Calculated properties

| formula | space group | system | theory | volume [Å³/atom] | expt. |
|---|---|---|---|---|---|
| Ni$_{8}$Zn$_{3}$GeSi$_{12}$ | Imm2, no. 44 | - | DFT-r2SCAN | 13.3 | - |
| SrIrO$_{4}$ | I4$_{1}$/a, no. 88 | - | DFT-r2SCAN | 14.9 | - |
| Ta$_{3}$Sn$_{2}$B$_{4}$ | Immm, no. 71 | - | DFT-r2SCAN | 13.7 | - |
| Pt2CuAl | I4/mmm | - | DFT-r2SCAN | 13.7 | - |
| Ag$_{5}$Nb$_{8}$O$_{24}$ | P222, no. 16 | - | DFT-r2SCAN | 12.6 | - |
| Co$_{8}$NiCu$_{6}$ | P$\bar{3}$m1, no. 164 | - | DFT-r2SCAN | 11.0 | - |
| SrLaMnTaO$_{6}$ | P2$_{1}$, no. 4 | - | r²SCAN+U | 13.3 | - |
| BiIrSe | Pbca | - | r²SCAN+rVV10 | 21.5 | - |
| Ge2NbF9 | P-3c1 | - | r²SCAN+rVV10 | 15.2 | - |
| ThSi2-type YSi2 | I41/amd | - | DFT-r2SCAN | 19.2 | YSi2 (P6/mmm): volume 17.53 Å³/atom (diffraction) |
| Sr$_{4}$La$_{5}$In$_{5}$Ta$_{2}$O$_{24}$ | P1, no. 1 | - | DFT-r2SCAN | 14.2 | - |
| Mg$_{4}$TeSe$_{2}$S | Pmm2, no. 25 | - | r²SCAN+rVV10 | 26.7 | - |
| FeGeSi$_{30}$ | P1, no. 1 | - | DFT-r2SCAN | 20.0 | - |
| CsSc$_{2}$S$_{3}$ | P$\bar{3}$m1, no. 164 | - | r²SCAN+rVV10 | 22.6 | - |
| GdScS3 | Pnma | - | DFT-r2SCAN | 20.8 | volume 21.24 Å³/atom (diffraction) |
| Nb$_{6}$HgAl | P4/nmm, no. 129 | - | DFT-r2SCAN | 18.2 | - |
| Ca$_{2}$Bi$_{2}$O$_{7}$ | C2/c, no. 15 | - | DFT-r2SCAN | 14.1 | - |
| Tl$_{2}$ThTe$_{3}$ | P2$_{1}$/m, no. 11 | - | r²SCAN+rVV10 | 37.3 | - |
| Cd4TeSe3 | Pmm2 | - | r²SCAN+rVV10 | 29.8 | - |
| ordered Mg$_{0.25}$Hg$_{0.75}$Te | P$\bar{4}$3m, no. 215 | - | r²SCANh | 34.7 | - |
| RbF·H$_{2}$O | C2/m, no. 12 | - | DFT-r2SCAN | 14.5 | - |
| defect chalcopyrite HgGa$_{2}$S$_{4}$ | - | - | DFT-r2SCAN | 22.9 | volume 22.21 Å³/atom (diffraction) |
| TlIn$_{7}$P$_{8}$S$_{32}$ | P2, no. 3 | - | HSE06+D3 | 23.1 | - |
| BaNd$_{18}$Te$_{21}$ | P$\bar{6}$2m, no. 189 | - | r²SCAN+rVV10 | 34.5 | - |
| HfMo7 | Im-3m | - | DFT-r2SCAN | 16.1 | - |
| LiMg2AlTe4 | Pmn21 | no spin | r²SCAN+rVV10 | 31.7 | - |
| LiSrAs | P6$_{3}$/mmc, no. 194 | - | DFT-r2SCAN | 23.8 | LiSrAs (Pnma): volume 23.13 Å³/atom (295 K, diffraction) |
| CsCl-type LiPd | Pm-3m | - | DFT-r2SCAN | 13.0 | volume 13.19 Å³/atom (diffraction) |
| LiBa$_{3}$Cu$_{2}$Se$_{2}$SF$_{3}$ | Pmmn, no. 59 | - | DFT-HSE06 | 20.4 | - |
| TiBrCl | R3m, no. 160 | - | HSE06+D3 | 23.6 | - |
| TaNi$_{12}$Ge$_{3}$ | P4/mmm, no. 123 | - | DFT-PBEsol | 11.2 | - |
| Ba$_{6}$Ca$_{4}$V$_{6}$O$_{25}$ | P$\bar{3}$, no. 147 | - | DFT-r2SCAN | 15.7 | - |